Computed values

[vdW-DF-cx] AcBr2I in Cmcm, uniaxial strain ∥ [010]: +1%: computed smallest direct gap = 2.961 eV
[AM05] Ag3VTe4 in P-43m (remark: without LO-TO splitting): highest zone-center phonon = 258 cm-1
[DFT-r2SCAN] BaAl in I4/mmm: volume = 34.5 Å³/atom
[DFT-PBEsol] SrBe2P2 in P-3m1 (remark: without LO-TO splitting): highest zone-center phonon = 518 cm-1
[DFT-PBEsol] In3Ga2Al2As7 in R3m: computed band gap = 0.00 eV
[DFT-r2SCAN] Sr2SnO2SeS in Cm, (100) plane strained biaxially by +0.5%: lowest optical phonon at the zone centre (negative if imaginary) = 79.61 cm⁻¹, mean electronic relative permittivity = 4.961, long-wavelength refractive index (mean over directions) = 2.227
[DFT-HSE06] KCuCl2 in I-42d, +1.5% biaxial strain in the (001) plane, other dimensions held: computed band gap = 2.94 eV
[MACE-MPA-0 (machine-learned potential)] Sc2TiCu3 in Cmmm: shear modulus (Hill average) = 41.11 GPa, Young's modulus (Hill average) = 107.2 GPa, Poisson's ratio (Hill average) = 0.303, longitudinal speed of sound in a polycrystal = 5.115 km/s, transverse speed of sound in a polycrystal = 2.719 km/s, elastic Debye temperature = 356.4 K
[DFT (LDA)] CaMgSn in P4/nmm: formation energy = -0.61 eV/atom
[GFN1-xTB (tight binding)] SiGe in Amm2, on the lattice of SiSn (remark: without LO-TO splitting): highest zone-center phonon = 313 cm-1 [lab value: Si0.5Ge0.5 (diamond-type random alloy, Fd-3m): highest zone-centre phonon = 490 cm⁻¹ (film, 300 K, Raman scattering)]
[DFT-HSE06] Heusler HfPd2Sn in Fm-3m, (001) plane strained biaxially by +0.8%: volume = 17.7 Å³/atom
[PET-OMat-S (machine-learned potential)] HfVZn in P4/nmm (remark: doubtful: the cell is unstable against strain in DFT): elastic constant C11 = 111.0 GPa, elastic constant C12 = 141.3 GPa, elastic constant C13 = 94.91 GPa, elastic constant C33 = 201.0 GPa, elastic constant C44 = 57.57 GPa
[DFT-r2SCAN] AcCuOTe in P4/nmm, under biaxial strain of +2% in the (001) plane, other dimensions fixed: energy relative to the unstrained cell = 9.421 meV/atom, mean in-plane stress, positive in tension = 3.301 GPa
[DFT-PBEsol] Mg4Zn2In in R-3m: lowest optical phonon at the zone centre (negative if imaginary) = 73.45 cm⁻¹
[MACE-MPA-0 (machine-learned potential)] CsNa2H3 in Immm: formation energy = -0.24 eV/atom
[DFT-HSE06] Cs2Na2TiTe4 in C222: computed smallest direct gap = 2.294 eV
[DFT-HSE06] Pt2Au3 in R-3m, (0001) plane strained biaxially by +2% (remark: doubtful): energy relative to the unstrained cell = 12.14 meV/atom
[TPSS] HfTiSe4 in Pmn21, in the HfTiS4 lattice: density of states within about 0.4 eV of the Fermi level = 0.281 states/eV per atom
[HISS] Ga6AlSb7 in I-4m2: computed band gap = 1.20 eV
[PET-OMat-S (machine-learned potential)] AgCuIn2Se4 in I-42m: shear modulus (Hill average) = 16.59 GPa, Young's modulus (Hill average) = 44.71 GPa, elastic constant C11 = 62.21 GPa, elastic constant C12 = 43.77 GPa, elastic constant C13 = 41.88 GPa, elastic constant C33 = 60.83 GPa
[LAK] VMnGa in I4mm (remark: doubtful: it includes the strain energy of another functional's geometry): formation energy = 0.07 eV/atom
[DFT-HSE06] AuCu5Al2 in I4/mmm (remark: doubtful: it includes the strain energy of another functional's geometry): formation energy = -0.20 eV/atom
[DFT-r2SCAN] TaV2Ga in P4/mmm: density of states within about 0.2 eV of the Fermi level = 0.729 states/eV per atom, mean Fermi velocity = 2.637 10⁵ m/s, Drude plasma energy (mean over directions) = 3.354 eV, Drude plasma energy (in the basal plane) = 3.291 eV, Drude plasma energy (along c) = 3.478 eV, resistivity times mean free path, ρλ (mean over directions) = 14.56 10⁻¹⁶ Ω m²
[DFT-PBEsol] Rb2PdCl4 in P4/mmm (remark: doubtful): electron effective mass = 1.12 m_e